DFT results

Task: estimate the HSEsol result for the (100) surface plane of CdSeTe2Zn2 (No. 119) (4.3 Å thick film).
Answer: calculated smallest direct gap 2.574 eV

Task: estimate the HSE result for the (010) surface plane of Ag2RaS4Sn (No. 23) (7.2 Å thick film).
Answer: calculated smallest direct gap 2.806 eV

Q: What does HSEsol give for iron trialuminide (FeAl3) (No. 136)?
A: The calculated smallest direct gap is 1.325 eV.

Task: estimate the LDA result for a sheet of WMoS3Se (Pmn21) (1 layer).
Answer: calculated smallest direct gap 1.799 eV

Q: What does HSE give for Al5As3P2 (No. 5)?
A: The calculated smallest direct gap is 2.544 eV and the hole mass (harmonic mean over directions) is 0.294 m_e.

Task: estimate the HISS+SOC result for the (11-20) surface plane of silver gallium telluride (AgGaTe2) (No. 160) (4.4 Å thick film).
Answer: calculated smallest direct gap 2.748 eV
In the lab, bulk AgGaTe2 (I-42d) shows a band gap of 1.36 eV.

Task: estimate the HSE result for the (100) surface plane of CdMgTe3Zn (No. 44) (8.9 Å thick film).
Answer: calculated smallest direct gap 2.575 eV

Task: estimate the HISS result for the (010) surface plane of GaInS2 (No. 11) (5.5 Å thick film).
Answer: calculated smallest direct gap 2.491 eV